Simulation summary

crystal & symmetry & observed & theory & remark & result \\
\hline
MgEu$_2$F$_6$ & P$\bar{3}$ & - & r2SCAN & - & volume 12.9 Å³/atom \\
Tb$_2$Ba$_3$O$_5$I$_2$ & P4$_2$/mnm & - & r2SCAN+rVV10 & - & bulk modulus 45 GPa \\
B4 magnesium sulfide & - & MgS (cubic, Fm-3m): density = 2.68 g/cm³ (298 K) & HSE06 & - & calculated least direct gap 4.53 eV; density 2.06 g/cm³; energy above competing phases 13 meV/atom \\
Mn$_2$CuNaO$_6$ & Cmcm & - & r2SCAN+rVV10 & the magnetic order is undecided & largest atomic moment 2.52 μB; magnetisation 0.00 T; lead of parallel spins over the best other order -80 meV per magnetic atom \\
Cs2O & Pnma & Cs2O (R-3m): formation enthalpy = -345.9 kJ/mol (298 K, thermochemical tables) & r2SCAN & - & formation energy -1.06 eV/atom \\
Na(PF6)Ar & F-43m & - & PBE & - & formation energy -2.35 eV/atom \\
WTlF$_6$ & R$\bar{3}$m & - & r2SCAN & the magnetic order is undecided & largest atomic moment 0.43 μB; magnetisation 0.09 T; lead of parallel spins over the best other order 0.0 meV per magnetic atom \\
Tl$_4$CsI$_5$ & Cmmm & - & HSE06 & - & calculated band gap 2.70 eV \\
ZrSi$_2$S$_6$ & C222 & - & HSE06 & - & calculated least direct gap 3.07 eV \\
WPdBa$_2$O$_6$ & Fm$\bar{3}$m & - & PBE & - & largest atomic moment 1.09 μB; magnetisation 0.00 T; lead of parallel spins over the best other order -162 meV per magnetic atom \\
GeHO5P & Cc, No. 9 & - & r2SCAN+D4 & - & magnetic moment 0.00 μB/atom \\
Pa2CuSn6 & Fm-3m & - & r2SCAN & - & density 9.34 g/cm³; energy above competing phases 220 meV/atom; cohesive energy 4.05 eV/atom; states at Fermi level 0.80 per eV per atom \\
Pt$_2$ThCaSb$_2$ & P$\bar{4}$m2 & - & optB86b-vdW & - & density 9.90 g/cm³; energy above competing phases 54 meV/atom \\
Ba2ZnSe2F2 & P-4m2 & - & r2SCANh & - & volume 23.4 Å³/atom \\
PdBF5 & Imm2 & - & r2SCAN & - & largest atomic moment 1.20 μB; magnetisation 0.00 T; lead of parallel spins over the best other order -134 meV per magnetic atom \\
CrFe$_3$Ba$_4$O$_8$ & P4/mmm & - & r2SCAN & - & formation energy -2.20 eV/atom \\